LaTaO4 (I41/a), +1.2% biaxial strain in the (001) plane by SCAN+rVV10 -> volume 14.1 A^3/atom; vs measured: unstrained LaTaO4 (Cmc21): volume = 13.61 Å³/atom (diffraction)
Na2 Sc1 Se4 Y1 (No. 10) by r²SCAN -> volume 24.3 A^3/atom
copper(I) tetrabromoaluminate (CuAlBr₄) (No. 82) by PBEsol -> volume 28.6 A^3/atom; vs measured: CuAlBr4 (P-42c): volume = 29.04 Å³/atom (293 K, diffraction)
Ca4 Ni1 (No. 221) by PBEsol -> volume 33.2 A^3/atom
S2 Se1 Y2 (No. 71) by r²SCAN -> volume 27.7 A^3/atom
Hg6 S5 Se1 (No. 25) by HSE06 -> volume 26.6 A^3/atom
Ag1 Ba1 Bi1 Sr1 (No. 216) by r²SCAN -> volume 34.9 A^3/atom
Mg2 Pt1 Sn1 (No. 123) by r2SCAN+SOC -> volume 19.2 A^3/atom
In1 Li1 S1 Se1 (No. 24), -1.5% uniaxial strain parallel to [100] by r²SCAN -> volume 24.4 A^3/atom
kesterite CZGS by LDA -> volume 17.8 A^3/atom
Ca1 O8 Sn3 Sr1 (No. 8) by rigid-ion Morse (force field) -> volume 14.5 A^3/atom
famatinite Cu3SbS4 (I-42m) by HSE06 -> volume 19.7 A^3/atom; vs measured: volume = 19.49 Å³/atom (diffraction)
Hf1 Ni1 P1 (No. 194) by LDA -> volume 13.8 A^3/atom
NaLiPbGeS4 (I-4) by HSE06 -> volume 22.1 A^3/atom
CaMg5Se6 (C2/m), at 8 GPa by PET-MAD-S 1.6 (machine-learned potential) -> volume 19.3 A^3/atom
Mg3BN3 (P4/mmm), -3% biaxial strain in the (001) plane by PBEsol -> volume 10.2 A^3/atom; vs measured: unstrained Mg3BN3 (P63/mmc): volume = 12.46 Å³/atom (diffraction)